Crystal; Space group; System; experiment; Functional; Remark; Highest phonon wavenumber at q = 0 (without LO–TO splitting) [1/cm]
Nb3SeTe8; C2/m; +2.25% shear strain between [100] and [010]; -; rVV10; without LO-TO splitting; 223
YRhIn2; Cmcm; -; -; DFT (PBEsol); without LO-TO splitting; 184
SnPtS2Se2; P-3m1; +2% biaxial strain in the (0001) plane, other dimensions held; -; rVV10; without LO-TO splitting; 288
MgSnAsP; I212121; -; -; DFT (r2SCAN); without LO-TO splitting; 338
SnHfO3; R3m; -; -; DFT (r2SCAN); without LO-TO splitting; 598
wolframite-type indium tantalate; -; +0.5% uniaxial strain along [010]; unstrained InTaO4 (P2/c): highest zone-centre phonon 829 cm⁻¹ (powder, Raman scattering); DFT (r2SCAN); without LO-TO splitting; 819
Ca2PdO4; Cmmm; -; -; DFT-LDA; without LO-TO splitting; 550
SNF; P-421c; -; -; HSE06+D3(BJ); without LO-TO splitting; 1210
NbPt; P4/mmm; -; -; hybrid DFT (HSE06); without LO-TO splitting; 192
ClI; P21/c; -; -; rVV10; without LO-TO splitting; 276
Au2InGaSe4; I-42m; -; -; DFT (r2SCAN); without LO-TO splitting; 236
Mg3Cu4S5Se2; R3m; -; -; DFT (PBEsol); without LO-TO splitting; 372
ordered Mg0.6Zn0.2Cd0.2; Imm2; -; -; PET-OMat-S (machine-learned potential); without LO-TO splitting; 267
3R-molybdenum disulphide; -; -; MoS2 (P63/mmc): highest zone-centre phonon 470 cm⁻¹ (300 K, infrared reflectivity); rVV10; without LO-TO splitting; 441
ordered Cs0.4Li0.6At; C2/m; +3.6% biaxial strain in the (100) plane, other dimensions held; -; PET-MAD-S 1.6 (machine-learned potential); "doubtful: it relaxed to a cell whose proportions differ from the given one's by over 8%; without LO-TO splitting"; 275
SrPb4Se5; Immm; -; -; PET-MAD-S 1.6 (machine-learned potential); without LO-TO splitting; 155
RaAuSeF; P4/nmm; -; -; DFT (r2SCAN); without LO-TO splitting; 247
scheelite-type barium tungstate; I41/a; -2% biaxial strain in the (001) plane; unstrained BaWO4 (scheelite, I41/a): highest zone-centre phonon 926 cm⁻¹ (single crystal, 300 K, Raman scattering); DFT (PBEsol); without LO-TO splitting; 927
Cu2CoSnS4 (copper cobalt tin sulfide); I-42m; -; -; DFT (r2SCAN); "not the ground state; without LO-TO splitting"; 343
CaAg2Te2; P-3m1; -; -; PET-OMat-S (machine-learned potential); without LO-TO splitting; 165
Na2InPS4; I-42m; -; -; SG4; without LO-TO splitting; 524
YInO3 (yttrium indium oxide); Pnma; at 4.5 GPa; YInO3 (P63cm) at ambient pressure: highest zone-centre phonon 611 cm⁻¹ (powder, 295 K, Raman); DFT (PBEsol); without LO-TO splitting; 632
K2AlH5; P4/mmm; -; -; DFT-LDA; without LO-TO splitting; 1587
K2NiF4-type dicalcium silicate; -; +2% biaxial strain in the (100) plane; -; PBE0; without LO-TO splitting; 782